1. Ca4Bi2O9 (space group P-3c1): HSE06 hybrid DFT ΔEf -2.1 eV per atom
2. orthorhombic PtSi (space group Pnma): DFT-LDA ΔEf -0.7 eV per atom [observed: formation enthalpy -120 kJ/mol (298.15 K)]
3. La8MgGa7O24 (space group P-1, #2): DFT (PBEsol) ΔEf -2.8 eV per atom
4. Sr-hardystonite (Sr2ZnSi2O7): r²SCAN+rVV10 ΔEf -3.1 eV per atom
5. TiAl2 (space group Cmmm, #65): r²SCAN+rVV10 ΔEf -0.5 eV per atom
6. Mg4Te3S (space group I-42m, #121): r²SCAN+rVV10 ΔEf -1.2 eV per atom
7. K4Au7Ge2 (space group R-3m): r2SCAN meta-GGA ΔEf -0.4 eV per atom
8. PrNiSb2 (space group P4/nmm, #129): r2SCAN meta-GGA ΔEf -0.8 eV per atom
9. NdCuSb2 (space group P4/nmm, #129): r2SCAN meta-GGA ΔEf -0.8 eV per atom
10. LiPd6Pb (space group P63/mmc): r2SCAN meta-GGA ΔEf -0.2 eV per atom
11. Gd3Te4 (space group I-43d, #220): r2SCAN meta-GGA ΔEf -1.6 eV per atom
12. Ba24HfMo7O48 (space group P1): r2SCAN meta-GGA ΔEf -2.8 eV per atom